{"compound": "boron nitride", "system": "2D slab", "method": "HSE06", "computed smallest valence-to-conduction band gap at the same k-point [eV]": 6.122}
{"compound": "AuGaSeTe", "system": "2D slab", "method": "PBEsol", "remark": "doubtful", "vacuum work function [eV]": 5.2}
{"compound": "NaGaO2", "space_group": "R-3m", "method": "RPBE", "computed smallest valence-to-conduction band gap at the same k-point [eV]": 3.672}
{"compound": "InGaTe2", "space_group": "R3m", "method": "PBE+D3(BJ)", "arithmetic mean of the Voigt and Reuss shear moduli [GPa]": 14.89, "Hill Young's modulus EH [GPa]": 37.31, "elastic stiffness c11 [GPa]": 59.74, "elastic stiffness c12 [GPa]": 16.26, "elastic stiffness c13 [GPa]": 13.29, "elastic stiffness c33 [GPa]": 31.86}
{"compound": "Hf₂O₈TiV", "space_group": "C2/m, no. 12", "system": "-2.4% biaxial strain parallel to (001)", "method": "PET-OMat-S (machine-learned potential)", "cell volume per atom [Å³ per atom]": 11}
{"compound": "CrFeLaO₄", "space_group": "R3m, no. 160", "method": "PET-OMat-S (machine-learned potential)", "arithmetic mean of the Voigt and Reuss shear moduli [GPa]": 37.83, "Hill Young's modulus EH [GPa]": 103.3, "elastic stiffness c11 [GPa]": 165.0, "elastic stiffness c12 [GPa]": 115.2, "elastic stiffness c13 [GPa]": 103.3, "elastic stiffness c33 [GPa]": 177.5}
{"compound": "potassium orthotungstate", "space_group": "C2/m, no. 12", "system": "at a pressure of 12 GPa", "method": "r2SCAN", "remark": "doubtful", "conduction-band effective mass [m_e]": 2.65}
{"compound": "TaNbO4", "space_group": "P-421m", "method": "MACE-MPA-0 (machine-learned potential)", "bulk elastic modulus [GPa]": 249}
{"compound": "Nb2O5", "space_group": "P2/m", "method": "HSEsol", "computed energy band gap [eV]": 2.9, "experiment": "band gap = 3.1 eV (monoclinic, powder, diffuse reflectance spectroscopy)"}
{"compound": "Al₂InN₄Y", "space_group": "P-42m, no. 111", "method": "LDA", "cell volume per atom [Å³ per atom]": 13}
{"compound": "CdHgSeTe", "space_group": "P3m1, no. 156", "system": "[0001] axis strained by -1.5%, remaining dimensions unchanged", "method": "PET-OMAD-S (machine-learned potential)", "strain energy [meV per atom]": 1.680, "uniaxial stress (+ tensile, − compressive) [GPa]": -1.138}
{"compound": "InN₆Sc₅", "space_group": "C2/m, no. 12", "method": "PET-MAD-S 1.6 (machine-learned potential)", "arithmetic mean of the Voigt and Reuss shear moduli [GPa]": 142.7, "Hill Young's modulus EH [GPa]": 341.8}
{"compound": "LaYNb2O8", "space_group": "C2", "method": "PBE", "a [Å]": 7.322, "unit cell dimension b [Å]": 11.38, "lattice constant c [Å]": 5.218, "D_calc [g/cc]": 5.587, "mean nearest-neighbour (NN) spacing [Å]": 1.970, "β (conventional cell) [deg]": 132.2}
{"compound": "CEu₄In₂", "space_group": "I4₁/amd, no. 141", "method": "PBE+U", "formation enthalpy [eV per atom]": -0.1}
{"compound": "Be₂Gd₂O₅", "space_group": "C2/c, no. 15", "method": "PBE+U", "largest local spin magnetic moment μ_spin [Bohr magnetons]": 6.840}
{"compound": "GaInS₂", "space_group": "P-6m2, no. 187", "method": "HSE06@PBE", "computed smallest valence-to-conduction band gap at the same k-point [eV]": 1.776}
{"compound": "MgO₈W₂Zn", "space_group": "P2, no. 3", "method": "LDA", "remark": "doubtful: it includes the strain energy of another functional's geometry", "formation enthalpy [eV per atom]": -2.5}
{"compound": "AsIn₂Sb", "space_group": "P4mm, no. 99", "system": "initial symmetry Pmm2", "method": "PBE", "formation enthalpy [eV per atom]": 0.0}
{"compound": "Hf5CN4", "space_group": "R-3m", "system": "+1.5% uniaxial strain along [1-100]", "method": "PBE", "cell volume per atom [Å³ per atom]": 12}
{"compound": "Al₂AsSb", "space_group": "R3m, no. 160", "method": "PBE+D3(BJ)", "cell volume per atom [Å³ per atom]": 26}
{"compound": "Pb₂S₆SnTi", "space_group": "Amm2, no. 38", "method": "r2SCAN", "remark": "doubtful", "harmonic mean of the directional hole effective masses [m_e]": 1.469}
{"compound": "HfZrCN", "space_group": "P3m1", "system": "+1.2% uniaxial strain along [1-100]", "method": "r2SCAN", "cell volume per atom [Å³ per atom]": 12}
{"compound": "InO₃Sc", "space_group": "C2/m, no. 12", "system": "same cell size and shape as InGaO₃", "method": "LDA", "conduction-band effective mass [m_e]": 0.45}
{"compound": "cubic PbTiO3", "space_group": "Pm-3m", "method": "PBEsol", "cell volume per atom [Å³ per atom]": 12, "experiment": "PbTiO3 (P4mm): volume = 12.67 Å³/atom (158 K, diffraction)"}
{"compound": "AuPt₂", "space_group": "P-3m1, no. 164", "system": "same cell size and shape as Pt₂Pd", "method": "PBE", "lowest optical phonon frequency at Γ (imaginary shown as negative) [cm-1]": 66.29}
{"compound": "InN₂Sc", "space_group": "Pm, no. 6", "system": "under uniaxial strain of +3% in the [100] direction", "method": "PBEsol", "cell volume per atom [Å³ per atom]": 12}
{"compound": "SeTeW", "system": "2D slab", "method": "PET-OMAD-S (machine-learned potential)", "lowest optical phonon frequency at Γ (imaginary shown as negative) [cm-1]": 84.16}
{"compound": "CdMnS₂", "space_group": "Cm, no. 8", "system": "under uniaxial strain of -0.8% in the [010] direction", "method": "LDA", "total magnetic moment per atom [μ_B/atom]": 0.0}
{"compound": "Pb6SSe5", "space_group": "C2/m", "method": "PW91", "formation enthalpy [eV per atom]": -0.6}
{"compound": "AlGa₂InO₆", "space_group": "R3, no. 146", "system": "-4.5% (0001) biaxial strain, out-of-plane dimension fixed", "method": "PBE+D3", "conduction-band effective mass [m_e]": 0.30}
{"compound": "Fe₂SeTe", "space_group": "P4mm, no. 99", "system": "-3.6% biaxial strain parallel to (001)", "method": "r2SCAN+rVV10", "total magnetic moment per atom [μ_B/atom]": 1.2}
{"compound": "O₅SbTa", "space_group": "I4mm, no. 107", "method": "PBEsol", "cell volume per atom [Å³ per atom]": 19}